monoclinic BaIn<sub>2</sub>O<sub>4</sub> (space group P2<sub>1</sub>/c, no. 14)
functional: r2SCAN+D3
calculated smallest valence-to-conduction band separation at the same k-point: 1.89 eV
experiment: band gap 2.8 eV (monoclinic, powder, diffuse reflectance)

monoclinic LaPO<sub>4</sub> (space group P2<sub>1</sub>/c, no. 14)
functional: HSEsol
compression modulus: 121 GPa
experiment: bulk modulus 125 GPa (single crystal, high-pressure single-crystal X-ray diffraction)

zinc-blende GaSb
functional: PBE0
long-wavelength transverse optical (TO) phonon frequency: 228 1/cm
experiment: zone-centre TO phonon 230.5 cm⁻¹ (zincblende, 4.2 K, infrared reflection or Raman)

orthorhombic ErSi (space group Cmcm, no. 63)
functional: LAK
unit-cell edge length a: 4.250 Å
lattice parameter b: 10.456 Å
lattice parameter c: 3.803 Å
experiment: a = 4.195, b = 10.353, c = 3.779 Å (diffraction, on the paper's own axes)

tetragonal Ba<sub>4</sub>Ga<sub>4</sub>SnSe<sub>12</sub> (space group P-42<sub>1</sub>c, no. 114)
functional: optB86b-vdW
unit-cell edge length a: 13.705 Å
lattice parameter c: 6.471 Å
experiment: a = 13.607, c = 6.51 Å (tetragonal)

tephroite (Mn<sub>2</sub>SiO<sub>4</sub>)
functional: B3LYP
volume per atom: 11.9 Å^3/atom
experiment: volume 11.61 Å³/atom (diffraction)

CTGS (Ca<sub>3</sub>Ga<sub>3</sub>TaSi<sub>2</sub>O<sub>14</sub>)
functional: vdW-DF2
volume per atom: 13.2 Å^3/atom
experiment: volume 12.34 Å³/atom (293 K, diffraction)

hexagonal CaTa<sub>4</sub>O<sub>11</sub> (space group P6<sub>3</sub>22, no. 182)
functional: r2SCAN+D4
calculated smallest valence-to-conduction band separation at the same k-point: 4.17 eV
experiment: band gap 4.5 eV (optical transmission)

nine-layer rhombohedral BaRuO<sub>3</sub>
functional: revPBE+D3
total magnetic moment per atom: 0.01 μB per atom
experiment: BaRuO3 (3C cubic perovskite, Pm-3m): saturation moment per atom 0.16 μB

Tl2CdSnSe4 (space group I-42m), on the r2SCAN+rVV10 structure
functional: r2SCAN0
calculated band-gap energy: 2.00 eV
experiment: band gap 1.39 eV (optical)

orthorhombic Bi<sub>2</sub>WO<sub>6</sub> (space group Pca2<sub>1</sub>, no. 29), on the r2SCAN structure
functional: DD-r2SCANH with spin-orbit coupling
calculated smallest valence-to-conduction band separation at the same k-point: 3.73 eV

orthorhombic Cs<sub>2</sub>HgSn<sub>3</sub>Se<sub>8</sub> (space group P2<sub>1</sub>2<sub>1</sub>2<sub>1</sub>, no. 19)
functional: rVV10
unit-cell edge length a: 8.051 Å
lattice parameter b: 12.648 Å
lattice parameter c: 18.785 Å
experiment: a = 7.92, b = 12.666, c = 18.538 Å (293 K, diffraction, on the paper's own axes)